DFT results

With PBE, we obtain for cubic MgAgSn (F-43m) a volume of 23.4 Å^3/atom.

With r2SCAN, we obtain for tetragonal YBC4 (I41/amd) a volume of 10.0 Å^3/atom.

With r2SCAN, we obtain for Ru2CuAu (Pmm2) a volume of 14.1 Å^3/atom.

With HSE06+D3, we obtain for monoclinic SrMgI4 (P2/m) a volume of 37.4 Å^3/atom.

Calculations on monoclinic Mn(SeO3)2 (P21/c) with r²SCAN+U+rVV10 yield a volume of 13.5 Å^3/atom.

With HSE06+D3, we obtain for cubic Hg3O2Cl2 (I213) a volume of 22.5 Å^3/atom. As measured, Hg3O2Cl2 (P21/c) has a volume of 19.73 Å³/atom (diffraction).

Calculations on monoclinic Hf3Te2S2Cl4 (P2) with HSEsol yield a volume of 28.4 Å^3/atom.

With r2SCAN, we obtain for orthorhombic La3Pt2Ge5 (Cmcm) a volume of 22.5 Å^3/atom.

With PBEsol, we obtain for UIrSi (Pnma) a volume of 16.4 Å^3/atom.

Calculations on MoPO4 (P4122) with r²SCAN+U yield a volume of 11.4 Å^3/atom.

Calculations on rhombohedral SnP7 (R-3) with r2SCAN yield a volume of 26.7 Å^3/atom.

Calculations on hexagonal UTiB4 (P6/mmm) with r2SCAN yield a volume of 9.8 Å^3/atom.